Simulation summary

Ca3GaN3 (P4/mmm) by DFT (r2SCAN) → D_calc 3.395 g cm⁻³, average nearest-neighbour interatomic distance 2.096 Å, lattice parameter along the a axis 3.558 Å, cell parameter along the c axis 8.961 Å, mean bond length between the Ga site and its 2 nearest neighbours 1.768 Å
Sc₂S₃ (R-3, No. 148) by DFT (r2SCAN) → D_calc 2.842 g cm⁻³, average nearest-neighbour interatomic distance 2.549 Å, lattice parameter along the a axis 6.424 Å, cell parameter along the c axis 18.25 Å, mean bond length between the S site and its 4 nearest neighbours 2.587 Å; vs experiment: Sc2S3 (orthorhombic, Fddd): density = 2.91 g/cm³ (298 K)
Hf2CuAg (Cmm2) by DFT (r2SCAN) → D_calc 12.17 g cm⁻³, average nearest-neighbour interatomic distance 2.790 Å, average distance from Cu to its 9 nearest neighbors 2.798 Å, average distance from Ag to its 9 nearest neighbors 2.825 Å
MnFe2Hf3Sb6 (P-31m) by DFT (r2SCAN) → D_calc 9.572 g cm⁻³, average nearest-neighbour interatomic distance 2.679 Å, lattice parameter along the a axis 7.132 Å, cell parameter along the c axis 5.642 Å, average distance from Mn to its 6 nearest neighbors 2.632 Å, average distance from Fe to its 6 nearest neighbors 2.631 Å
Al₂Ag₃Cd₃ (P-62m, No. 189) by DFT (r2SCAN) → D_calc 7.606 g cm⁻³, average nearest-neighbour interatomic distance 2.743 Å, lattice parameter along the a axis 7.894 Å, mean bond length between the Cd site and its 12 nearest neighbours 3.006 Å
ZnAg₂SiSeS₃ (P1, No. 1) by DFT (r2SCAN) → D_calc 4.667 g cm⁻³, average nearest-neighbour interatomic distance 2.285 Å, lattice parameter along the a axis 5.722 Å, lattice parameter b 5.828 Å, cell parameter along the c axis 6.552 Å, average distance from Se to its 4 nearest neighbors 2.517 Å
AgAuCd₂ (Fm-3m, No. 225) by DFT (r2SCAN) → D_calc 11.75 g cm⁻³, average nearest-neighbour interatomic distance 2.897 Å, lattice parameter along the a axis 6.689 Å, mean bond length between the Cd site and its 8 nearest neighbours 2.897 Å; vs experiment: a = 6.646 Å (diffraction)
AlCoIrZr (F-43m, No. 216), (001)-plane biaxial strain: +1.2% by DFT (r2SCAN) → D_calc 10.03 g cm⁻³, average nearest-neighbour interatomic distance 2.708 Å, minimum first-shell distance around Ir 2.708 Å, d_max from Ir to its first coordination shell 2.708 Å, ε⊥ (normal to the (001) plane) -1.197 %
Zr3W (Pm-3n) by DFT (r2SCAN) → D_calc 9.194 g cm⁻³, average nearest-neighbour interatomic distance 2.825 Å, lattice parameter along the a axis 5.488 Å, mean bond length between the Zr site and its 14 nearest neighbours 3.189 Å
CuPSe (Pmn2₁, No. 31) by DFT (r2SCAN) → D_calc 5.428 g cm⁻³, average nearest-neighbour interatomic distance 2.257 Å, lattice parameter along the a axis 3.600 Å, lattice parameter b 5.032 Å, cell parameter along the c axis 5.860 Å, mean bond length between the Cu site and its 6 nearest neighbours 2.497 Å
Sn₂TiO₆ (P-31m, No. 162) by DFT (r2SCAN) → D_calc 6.244 g cm⁻³, average nearest-neighbour interatomic distance 2.013 Å, lattice parameter along the a axis 5.183 Å, cell parameter along the c axis 4.359 Å, mean bond length between the Ti site and its 6 nearest neighbours 1.997 Å
La2PdSn3 (Cm) by DFT (r2SCAN) → D_calc 7.660 g cm⁻³, average nearest-neighbour interatomic distance 2.908 Å, lattice parameter along the a axis 11.64 Å, lattice parameter b 4.745 Å, cell parameter along the c axis 7.662 Å, angle between the a and c axes of the conventional cell 130.7 deg
Mg4SSe3 (I-42m) by DFT (r2SCAN) → D_calc 3.000 g cm⁻³, average nearest-neighbour interatomic distance 2.506 Å, lattice parameter along the a axis 5.877 Å, cell parameter along the c axis 11.74 Å, mean bond length between the Mg site and its 4 nearest neighbours 2.544 Å
GaIn₂B₆ (R-3m, No. 166) by DFT (r2SCAN) → D_calc 6.119 g cm⁻³, average nearest-neighbour interatomic distance 2.076 Å, lattice parameter along the a axis 5.401 Å, cell parameter along the c axis 11.74 Å, mean bond length between the In site and its 12 nearest neighbours 2.660 Å
cubic perovskite FeSrO₃ (Pm-3m, No. 221), (110)-plane biaxial strain: -3% by DFT (r2SCAN) → D_calc 5.932 g cm⁻³, average nearest-neighbour interatomic distance 2.028 Å, minimum first-shell distance around O 1.856 Å, d_max from O to its first coordination shell 1.901 Å, ε⊥ (normal to the (110) plane) 1.590 %; vs experiment: unstrained FeSrO3 (perovskite, Pm-3m): density = 5.488 g/cm³ (from unit-cell volume)
Pt, ε_[001] = +2%, uniaxial by DFT (r2SCAN) → D_calc 21.11 g cm⁻³, average nearest-neighbour interatomic distance 2.764 Å, minimum first-shell distance around Pt 2.764 Å, d_max from Pt to its first coordination shell 2.803 Å, average strain perpendicular to the loading direction -0.789 %; vs experiment: unstrained Pt (native platinum, Fm-3m): density = 21.45 g/cm³
Co3IrNi (Cm) by DFT (r2SCAN) → D_calc 12.23 g cm⁻³, average nearest-neighbour interatomic distance 2.460 Å, lattice parameter along the a axis 7.924 Å, lattice parameter b 3.651 Å, cell parameter along the c axis 5.590 Å, angle between the a and c axes of the conventional cell 134.1 deg
MgCd2Nd (Fm-3m) by DFT (PBEsol) → D_calc 6.896 g cm⁻³, average nearest-neighbour interatomic distance 3.133 Å, lattice parameter along the a axis 7.236 Å, average distance from Mg to its 8 nearest neighbors 3.133 Å, average distance from Cd to its 8 nearest neighbors 3.133 Å
Li₂CsAsBr₆ (R-3, No. 148) by DFT (r2SCAN) → D_calc 3.377 g cm⁻³, average nearest-neighbour interatomic distance 2.771 Å, lattice parameter along the a axis 6.783 Å, cell parameter along the c axis 25.96 Å, mean bond length between the Cs site and its 6 nearest neighbours 3.646 Å
half-Heusler TiPtGe (F-43m), -3% biaxial strain in the (110) plane by DFT (r2SCAN) → D_calc 10.31 g cm⁻³, average nearest-neighbour interatomic distance 2.520 Å, minimum first-shell distance around Ge 2.522 Å, d_max from Ge to its first coordination shell 2.573 Å, ε⊥ (normal to the (110) plane) 2.546 %
Ga₃InAs₄ (Amm2, No. 38) by hybrid DFT (HSE06) → D_calc 5.328 g cm⁻³, average nearest-neighbour interatomic distance 2.482 Å, lattice parameter along the a axis 4.093 Å, lattice parameter b 8.194 Å, cell parameter along the c axis 11.59 Å, average distance from Ga to its 4 nearest neighbors 2.483 Å
Li2CdGeSe2S2 (P1) by hybrid DFT (HSE06) → D_calc 3.763 g cm⁻³, average nearest-neighbour interatomic distance 2.355 Å, lattice parameter along the a axis 5.802 Å, lattice parameter b 5.806 Å, cell parameter along the c axis 6.831 Å, mean bond length between the Li site and its 4 nearest neighbours 2.515 Å
RhPt₂ (I4/mmm, No. 139) by DFT (r2SCAN) → D_calc 18.48 g cm⁻³, average nearest-neighbour interatomic distance 2.729 Å, lattice parameter along the a axis 2.749 Å, cell parameter along the c axis 11.73 Å, mean bond length between the Rh site and its 12 nearest neighbours 2.735 Å
Ta₆GeSi₂ (P-62m, No. 189) by DFT (PBEsol) → D_calc 13.80 g cm⁻³, average nearest-neighbour interatomic distance 2.618 Å, lattice parameter along the a axis 7.062 Å, cell parameter along the c axis 3.383 Å, average Ta-site bond length (first coordination sphere) 2.799 Å